Ba2La3N3O3Sr (space group Cm, monoclinic) by r²SCAN => mean atomic volume 19.4 Å^3/atom
BaP2RhRu (space group I-4m2, tetragonal) by AM05 => electronic DOS in a window of about ±0.2 eV centered on the Fermi energy 0.385 states/eV per atom
rhombohedral KNbO3, (0001) biaxial strain, ε = +2% by r²SCAN => mean atomic volume 13.4 Å^3/atom; vs lab value: unstrained KNbO3 (P4mm): volume 12.98 Å³/atom (diffraction)
Ca8N2P2SeTe (space group Amm2, orthorhombic) by GGA-PBEsol (remark: without LO-TO splitting) => ω_max(Γ) 512 cm-1
HfS4Zr (space group C2/m, monoclinic) by HSE12s => calculated Eg^dir 1.865 eV
AlGaN2 (space group P-4m2, tetragonal), (001) plane strained biaxially by +1.6%, remaining dimensions unchanged by GW (G0W0@r2SCAN) (remark: doubtful: the differences between the cells may be largely numerical noise or rounding) => calculated Eg^dir 4.086 eV
CaPbTe2 (space group P4/mmm, tetragonal) by r²SCAN => mean atomic volume 33.9 Å^3/atom
Cd2Ni3Si (space group R-3m, rhombohedral) by HISS (remark: without LO-TO splitting) => ω_max(Γ) 371 cm-1
HLiLu2O3 (space group Immm, orthorhombic), in the unit cell of LiLa2O3H by GGA-PBEsol => calculated Eg^dir 2.807 eV
Mg2P3SbSn2 (space group C2, monoclinic) by GGA-PBEsol => reciprocal of the direction-averaged inverse hole effective mass 0.191 m_0, modulus of rigidity (Hill average) 22.65 GPa, Young's modulus (Voigt–Reuss–Hill average) 59.47 GPa, highest Γ-point phonon frequency of the simulation cell 349.6 cm-1, ν (Hill average) 0.313, vL (polycrystal) 4.635 km s⁻¹
O4VY (space group I41/amd, tetragonal), (001) biaxial strain, ε = -1.5% by PBEsol+U => calculated bandgap energy 2.97 eV; vs lab value: unstrained O4VY (I41/amd): band gap 3.78 eV (optical absorption)
AgCd2GaSe4 (space group I-42m, tetragonal) by r²SCAN => Debye temperature from elastic constants 194.4 K
Cd3MgSe4 (space group R3m, rhombohedral), in the unit cell of MgCd3S4 by DD-RSH-CAM => calculated bandgap energy 2.66 eV
Ba2LaO6Zr (space group C2/m, monoclinic), -2.4% uniaxial deformation along [010], cell otherwise fixed by r²SCAN (remark: without LO-TO splitting) => ω_max(Γ) 697 cm-1
CoGa3Ni2Zr3 (space group P-62m, hexagonal) by GGA-PBEsol (remark: without LO-TO splitting) => ω_max(Γ) 239 cm-1
MgVO2 (space group C2/m), +1% uniaxial strain along [100] by r²SCAN => mean atomic volume 9.6 Å^3/atom